According to HSE06, a slab cut parallel to the (110) plane of Cs<sub>2</sub>PtBr<sub>6</sub> (approximately 8 Å thick, with H on the outermost Br sites) has a VBM depth below vacuum of 6.31 eV. At the r2SCAN+SOC level, Na<sub>2</sub>CdPb(110) (F-43m) (10.6 Å thick) (remark: doubtful: it includes the strain energy of another functional's geometry) shows a surface energy per unit area of 0.38 J/m^2. At the r2SCAN+rVV10 level, a freestanding sheet of 2H-WS<sub>2</sub> (P6<sub>3</sub>/mmc) (3 monolayers) shows a VBM depth below vacuum of 5.42 eV. When WS2 (R3m) is measured, the ionisation energy is 5.74 eV (film, 1 layer). According to GGA-PBEsol, the (110) surface of NiCu (C2/m) (4.7 Å film) (remark: doubtful) has a spin polarisation in the vicinity of the Fermi level of -73.03 %. According to GGA-PBE, an aluminum dopant on a silicon site (AlSi) (site 8 of 8) in Hf<sub>3</sub>TaTi<sub>4</sub>Si<sub>8</sub> (Pm) (Al doping level: 12.5%) has a density of states within about 0.4 eV of the Fermi energy of 0.393 states/eV per atom. At the GGA-PBE level, the (001) surface of B20 NiSi (P213) (6.7 Å film) shows an electron work function of 4.50 eV. As measured, NiSi (Pnma) has a work function of 4.84 eV. According to PW91, CoFe (P2<sub>1</sub>/m) has a net spin moment of 2.16 Bohr magnetons per atom. In experiments on CoFe (Pm-3m), the saturation moment per atom is 2.42 μB (ordered alloy). At the GGA-PBEsol level, AlB<sub>2</sub>N<sub>3</sub>(010) (Cc) (8.0 Å thick) shows an electron affinity χ of 2.92 eV. At the PET-OMat-S (machine-learned potential) level, a neutral nitrogen-site vacancy (VN) (site 8 of 8) in GeSi<sub>5</sub>N<sub>8</sub> (Pm) (28-atom supercell, referenced to the pure elements) shows a formation energy of 4.99 eV. According to LDA, SnGeSi<sub>4</sub>(010) (Imm2) (6.0 Å thick hydrogen-passivated film) has a computed E<sub>g</sub>^dir of 1.120 eV. At the SCAN level, TaNbN<sub>2</sub>(100) (Amm2) (4.4 Å thick) shows a computed energy band gap of 0.00 eV. At the r²SCAN level, a neutral magnesium-site vacancy (VMg) (site 4 of 5) in Mg<sub>5</sub>ZnO<sub>6</sub> (Cm) (36-atom supercell, referenced to the pure elements) shows a formation energy of 8.75 eV.